Computed values

| crystal | space group | case | functional | remark | ionization energy [eV] | measured |
|---|---|---|---|---|---|---|
| RbBH4 | - | (001) film, about 10 Å thick (on the ordered crystal's own axes), with Cl for the outermost H | PBE | - | 3.82 | - |
| ordered GeS0.5Se0.5 | #11 | free-standing 2D crystal, 1L nanosheet | HSE06@PBE | - | 4.93 | GeS0.5Se0.5 (alloy, Pnma): ionisation energy = 5.6 eV (XPS) |
| alpha-SnSe | #62 | free-standing 2D crystal, 1L nanosheet | LDA | - | 4.69 | SnSe (orthorhombic (GeS-type, Pnma)): ionisation energy = 4.92 eV ((100) face, XPS secondary cut-off) |
| ilmenite-type MgSnO3 | #148 | (0001)-oriented surface, d_slab = 9.4 Å | PBEsol | - | 6.15 | - |
| GaAl3AsSb3 | R3m | (11-20) surface, 10.8 Å film | PBE | - | 4.83 | - |
| lead tin oxide (PbSn2O3) | #11 | (010)-oriented surface, d_slab = 7.9 Å | PBE+D3(BJ) | - | 4.40 | - |
| Al2NP | R3m | (11-20) surface, 8.6 Å film | r²SCAN | - | 5.16 | - |
| rhombohedral GeSe | - | (11-20)-oriented surface, d_slab = 9.8 Å | HSE06@PBE | - | 4.88 | GeSe (orthorhombic (GeS-type, Pnma)): ionisation energy = 5.47 eV (photoemission) |
| monoclinic ZrO2 | - | (010)-oriented surface, d_slab = 10.4 Å | PBEsol | - | 3.61 | - |
| TiSSe | - | sheet | LDA | doubtful | 6.39 | - |
| Sb2SeTe2 | - | free-standing 2D crystal | r²SCAN | doubtful | 5.60 | - |
| γ-ZnCl2 | - | free-standing 2D crystal, 1L nanosheet | PBE+D3(BJ) | - | 7.74 | - |